Calculated properties

At the HSE03 level, Ge₉Si₇ in P3m1, no. 156 ((101̄0) in-plane biaxial strain of +1.5%) shows a calculated VBM–CBM gap of 0.44 eV.
At the WC level, MoMn₃Ge₄ in R3, no. 146 shows a calculated VBM–CBM gap of 0.00 eV.
According to PBEsol, TaNbC₂ in P6̄m2, no. 187 (+2.25% biaxial strain in (101̄0), no Poisson relaxation) has a calculated VBM–CBM gap of 0.00 eV.
At the PBEsol level, HfTiO₄ in I4̄m2, no. 119 ((001) in-plane biaxial strain of +1%) shows a calculated VBM–CBM gap of 2.16 eV. In the lab, HfTiO4 (orthorhombic, Pbcn) shows an optical gap of 3.42 eV (nanostructure, nanocrystalline sputtered film, allowed indirect transition, optical transmission).
According to LAK, corundum V₂O₃ in R3̄c, no. 167 (remark: not the ground state) has a calculated VBM–CBM gap of 0.00 eV. Measurements on V2O3 (phase not stated) find a band gap of 0.66 eV (70 K).
At the rev-vdW-DF2 level, AlN ((0001) in-plane biaxial strain of +1.2%) shows a calculated VBM–CBM gap of 3.90 eV. Experimentally, unstrained AlN (wurtzite, P63mc) has a band gap of 6.2 eV (298 K).
At the HSEsol level, wurtzite CdTe shows a calculated VBM–CBM gap of 1.36 eV. In experiments on CdTe (wurtzite, P63mc), the band gap is 1.53 eV (nanostructure, micro-photoluminescence).
According to GW (G₀W₀@PBE), NaBiF₄ in R3̄m, no. 166 has a calculated VBM–CBM gap of 7.01 eV.
According to HSE06@PBE, θ-Al2O3 in C2/m (+4.5% shear strain between [010] and [100]) has a calculated VBM–CBM gap of 6.63 eV. When unstrained Al2O3 (θ, C2/m) is measured, the band gap is 7.4 eV.
At the MS2 level, Li₄WO₄ in I4/m, no. 87 shows a calculated VBM–CBM gap of 0.00 eV.
At the WC level, vacancy-ordered double perovskite Cs₂TeCl₆ (at 2 GPa) shows a calculated VBM–CBM gap of 2.33 eV. When Cs2TeCl6 (Fm-3m) at ambient pressure is measured, the optical gap is 2.51 eV (powder, optical absorption edge).
At the PBE level, B1 PbSe shows a calculated VBM–CBM gap of 0.44 eV. Experimentally, it has a band gap of 0.27 eV (powder, diffuse reflectance).
According to HSE03, perovskite NaSbO₃ in Pnma, no. 62 (relaxed from Pnma) has a calculated VBM–CBM gap of 2.73 eV. In the lab, NaSbO3 (ilmenite, R-3) shows a band gap of 3.6 eV.
At the PBEsol level, NaV₂O₅ in Pmmn, no. 59 (starting structure Pmn2_1) (remark: doubtful: the gap is so narrow that the bands may be crossed or inverted) shows a calculated VBM–CBM gap of 0.11 eV. Experimentally, it has an optical gap of 0.9 eV (single crystal, 300 K, ellipsometry).
According to HSE06@PBE, wurtzite MgTe in P6₃mc, no. 186 ((112̄0) in-plane biaxial strain of +1.6%) has a calculated VBM–CBM gap of 2.95 eV. As measured, unstrained MgTe (β, wurtzite, P63mc) has a band gap of 3.49 eV (direct).
At the PBE+D3(BJ) level, Al₃N₂P in Amm2, no. 38 shows a calculated VBM–CBM gap of 0.62 eV.
According to optB88-vdW, half-Heusler TiCoSb in F4̄3m, no. 216 has a calculated VBM–CBM gap of 1.04 eV.
At the RPBE level, CaZnF₂I₂ in R3̄m, no. 166 shows a calculated VBM–CBM gap of 3.09 eV.
According to PBE, MgZnGe₂O₆ in R3, no. 146 has a calculated VBM–CBM gap of 3.04 eV.
At the HSE06@PBE level, PbGeO2 in Cm shows a calculated VBM–CBM gap of 2.42 eV.
At the PBEsol level, InN ((0001) in-plane biaxial strain of +1.5%) (remark: doubtful: the gap is so narrow that the bands may be crossed or inverted) shows a calculated VBM–CBM gap of 0.02 eV. Experiment gives unstrained InN (wurtzite, P63mc) a band gap of 0.7 eV (298 K, approximate).
At the GLLB-SC level, GeSi₂N₄ in Pm, no. 6 shows a calculated VBM–CBM gap of 5.73 eV.
At the PBE level, HfZrO4 in P21 shows a calculated VBM–CBM gap of 3.71 eV.
According to optB88-vdW, BaCaHfTiO₆ in I4̄, no. 82 has a calculated VBM–CBM gap of 2.90 eV.